Computed values

La3Pt2Ge2 (Immm, orthorhombic), at the lattice parameters of La3Ni2Ge2; PBEsol; density of states within about 0.2 eV of the Fermi level: 0.696 states/eV per atom
TiCu2Al (P4/mmm); rMS-RPBEl; volume: 13.7 Å³/atom; vs experiment: TiCu2Al (Fm-3m): volume = 13.66 Å³/atom (diffraction)
Y4C3 (I-43d, cubic), at 1.5 GPa; PET-OMat-S (machine-learned potential); volume: 17.3 Å³/atom
Mo2Co (I4/mcm, tetragonal); r2SCAN; volume: 13.9 Å³/atom
ZnBH5 (C2/c, monoclinic); HSE06; theoretical smallest direct gap: 3.879 eV
Sb2AsSe2 (C2/m, monoclinic); optB88-vdW; density of states within about 0.2 eV of the Fermi level: 0.029 states/eV per atom
NaHg (Pmma, orthorhombic), pressure: 4 GPa, input geometry: Pmma; PBEsol; volume: 21.2 Å³/atom; vs experiment: NaHg (Cmcm) at ambient pressure: volume = 25.26 Å³/atom (diffraction)
Ba4CuAuSi6 (Fmm2, orthorhombic); PBEsol; density: 5.449 g/cm³; mean distance to the nearest neighbour: 2.733 Å; lattice constant a: 8.364 Å; lattice constant b: 9.860 Å; lattice constant c: 14.46 Å; mean distance from the Au site to its 3 nearest neighbours: 2.470 Å